First-principles data

According to HSE06, MgLa3N [Pmmm, No. 47] has a mean atomic volume of 28.4 Å^3/atom.
At the r²SCAN+rVV10 level, molybdenum diphosphide [Cmc21, No. 36] (pressure: 6 GPa) shows a mean atomic volume of 14.2 Å^3/atom.
According to r²SCAN+D3(BJ)-ATM+SOC, Pt2Pd3Si4 [P3m1, No. 156] (pressure: 10 GPa) has a mean atomic volume of 15.0 Å^3/atom.
According to vdW-DF3-opt1, InSnO3 [P-31m, No. 162] has a mean atomic volume of 17.1 Å^3/atom.
According to PBEsol, Cu3AgIn5 [I-4m2, No. 119] has a mean atomic volume of 19.8 Å^3/atom.
According to PET-MAD-S 1.6 (machine-learned potential), bismuth phosphate [Cmcm, No. 63] has a mean atomic volume of 14.3 Å^3/atom. In the lab, BiPO4 (P21/m) shows a volume of 13.44 Å³/atom (diffraction).
At the SevenNet-0 (machine-learned potential) level, ordered Ga0.6Al0.4P0.8As0.2 [R3m, No. 160] shows a mean atomic volume of 21.3 Å^3/atom.
According to r2SCAN, Mg4Ir8Al3Si [Pm-3m, No. 221] has a mean atomic volume of 13.7 Å^3/atom.
At the rev-vdW-DF2 level, orpiment (arsenic(III) sulfide) (uniaxial strain ε = -2.4% along [001]) shows a mean atomic volume of 22.6 Å^3/atom. Experimentally, unstrained As2S3 (P21/c) has a volume of 23.14 Å³/atom (diffraction).
According to r2SCAN, ordered CdSi0.5Ge0.5P1.5As0.5 [P1, No. 1] has a mean atomic volume of 22.5 Å^3/atom.
At the TPSS level, MoSiC2 [P-4m2, No. 115] (pressure: 7.5 GPa) shows a mean atomic volume of 11.4 Å^3/atom.
At the LDA level, FeSi [P6/mmm] shows a mean atomic volume of 12.3 Å^3/atom.
According to r2SCAN, Mo2WPt6Cu3 [Cmmm, No. 65] (+2% (001) biaxial strain) has a mean atomic volume of 14.5 Å^3/atom.
At the r²SCAN+rVV10 level, C5H13N3O3 [P-1] (+2% biaxial strain in the (001) plane) shows a mean atomic volume of 8.8 Å^3/atom. As measured, unstrained C5H13N3O3 (P-1) has a volume of 9.02 Å³/atom (120 K, diffraction).
According to PBEsol, antimony sulfide [Fddd, No. 70] has a mean atomic volume of 25.9 Å^3/atom. Measurements on Sb2S3 (Pnma) find a volume of 24.22 Å³/atom (128 K, diffraction).
At the PBEsol level, cubic perovskite BaMoO3 [Pm-3m, No. 221] shows a mean atomic volume of 13.0 Å^3/atom.
According to LDA, C2H2N2O [Pnma, No. 62] (pressure: 4 GPa) has a mean atomic volume of 8.5 Å^3/atom.
According to MACE-MPA-0 (machine-learned potential), Sc3Mn2Pd [P4/mmm, No. 123] has a mean atomic volume of 17.6 Å^3/atom.
At the r²SCAN+rVV10 level, Re3Se2Te4 [P-6m2, No. 187] shows a mean atomic volume of 25.1 Å^3/atom.
According to SCAN+rVV10, ZrTa2SnSe8 [P2/m, No. 10] (uniaxial strain ε = +2% along [010]) (remark: doubtful: the cells may differ in a second way, such as a distortion that only some of them made, so their differences needn't come from the stated change) has a mean atomic volume of 25.2 Å^3/atom.
At the PBEsol level, Sr2CuPAs [Cmc21, No. 36] shows a mean atomic volume of 25.5 Å^3/atom.
According to vdW-DF-cx, fcc nickel (uniaxial strain ε = +0.75% along [111]) has a mean atomic volume of 10.6 Å^3/atom. In experiments on unstrained Ni (Fm-3m), the volume is 10.94 Å³/atom (diffraction).
According to HSE06, SrAuSeF [P4/nmm, No. 129] has a mean atomic volume of 20.1 Å^3/atom.
At the PBEsol level, ordered Ta0.25Nb0.75C [P21/m, No. 11] (pressure: 3 GPa) shows a mean atomic volume of 10.9 Å^3/atom.
At the HSE06 level, TiZnAl [P63/mmc, No. 194] (uniaxial strain ε = +1% along [1-100]) shows a mean atomic volume of 15.5 Å^3/atom.
According to PBEsol, AgInSe2 [R-3m] (+1% uniaxial strain along [11-20]) has a mean atomic volume of 21.7 Å^3/atom. Experimentally, unstrained AgInSe2 (I-42d) has a volume of 27.27 Å³/atom (diffraction).
At the PBEsol level, magnesium tetraboride [Pnma, No. 62] (+1.2% (100) biaxial strain) shows a mean atomic volume of 9.0 Å^3/atom. Measurements on unstrained MgB4 (Pnma) find a volume of 9.04 Å³/atom (diffraction).
According to r2SCAN, Co4P6N12S [I-43m, No. 217] (remark: not the ground state) has a mean atomic volume of 11.8 Å^3/atom.
At the r²SCAN+D3(BJ) level, C20H12N4NiS8 [P-1, No. 2] (pressure: 4 GPa) shows a mean atomic volume of 10.4 Å^3/atom. Experimentally, C20H12N4NiS8 (P-1) at ambient pressure has a volume of 13.13 Å³/atom (293 K, diffraction).
According to r²SCAN+D3(BJ), In3Se4 [R-3m, No. 166] has a mean atomic volume of 25.2 Å^3/atom.
At the LDA level, ordered SrRhGe0.5Si0.5 [P4mm, No. 99] (-1% (001) biaxial strain) (remark: doubtful: it relaxed to a cell whose proportions differ from the given one's by over 8%) shows a mean atomic volume of 22.3 Å^3/atom.
At the PET-OMat-S (machine-learned potential) level, ordered In0.5Ga0.5Bi [Pmm2, No. 25] (remark: doubtful: it relaxed to a cell whose proportions differ from the given one's by over 8%) shows a mean atomic volume of 28.7 Å^3/atom.